{"compound": "chalcopyrite copper aluminium diselenide", "method": "vdW-DF2", "average volume per atom [Å³ per atom]": 24.1, "measured": "volume 21.54 Å³/atom (diffraction)"}
{"compound": "Nb₄Sr₅O₁₅", "space_group": "P-3c1", "method": "revPBE", "average volume per atom [Å³ per atom]": 14.0, "measured": "volume 13.30 Å³/atom (293 K, diffraction)"}
{"compound": "matlockite-type bismuthyl iodide", "method": "optB88-vdW", "average volume per atom [Å³ per atom]": 25.2, "measured": "volume 24.34 Å³/atom (295 K, diffraction)"}
{"compound": "NaAl11O17", "space_group": "P63/mmc", "method": "rVV10", "average volume per atom [Å³ per atom]": 10.9, "measured": "volume 10.53 Å³/atom (diffraction)"}
{"compound": "ScPd", "space_group": "Pm-3m", "method": "PBE0", "average volume per atom [Å³ per atom]": 18.0, "measured": "volume 17.69 Å³/atom (diffraction)"}
{"compound": "Ba(IO₃)₂·H₂O", "space_group": "C2/c", "method": "HSE06+D3", "average volume per atom [Å³ per atom]": 14.5, "measured": "volume 14.91 Å³/atom (diffraction)"}
{"compound": "epsilon-tellurium tetraiodide", "method": "vdW-DF3-opt2", "average volume per atom [Å³ per atom]": 41.0}
{"compound": "V₂Ba₂Te₂O₁₁", "space_group": "P2₁/m", "method": "rev-vdW-DF2", "average volume per atom [Å³ per atom]": 16.2, "measured": "volume 16.18 Å³/atom (293 K, diffraction)"}
{"compound": "Mg3Al2Si3O12", "space_group": "Ia-3d", "method": "AM05", "average volume per atom [Å³ per atom]": 9.5, "measured": "volume 9.40 Å³/atom (diffraction)"}
{"compound": "α-strontium metasilicate", "method": "B3LYP", "average volume per atom [Å³ per atom]": 15.3, "measured": "volume 14.92 Å³/atom (293 K, diffraction)"}
{"compound": "zircon terbium vanadate", "method": "r2SCAN meta-GGA", "average volume per atom [Å³ per atom]": 13.4, "measured": "volume 13.44 Å³/atom (diffraction)"}
{"compound": "galena (lead sulphide)", "method": "vdW-DF-cx", "average volume per atom [Å³ per atom]": 25.9, "measured": "volume 25.91 Å³/atom (150 K, diffraction)"}